Computed values

K2BiAsSnS6 [P3], +3% biaxial strain in the (0001) plane, other dimensions held
functional: DFT-r2SCAN
harmonic mean of the directional hole effective masses: 1.227 m_0
strain energy: 13.82 meV atom⁻¹
⟨σ∥⟩ (tension positive): 2.639 GPa

FeMn2O3 [No. 10], biaxial ε∥ = -2.25%, (001) plane
functional: DFT-PBE
maximum first-shell bond length around manganese: 2.197 Å
lattice strain Δd/d0 of the (001) planes: 2.129 %

B1 CSi
functional: revTPSS
average volume per atom: 8.2 Å3/atom
expt.: CSi (R3m): volume 10.33 Å³/atom (diffraction)

trigonal F6GeK2, under uniaxial strain of +1.5% in the [0001] direction
functional: DFT (LDA)
effective mass of electrons: 0.66 m_0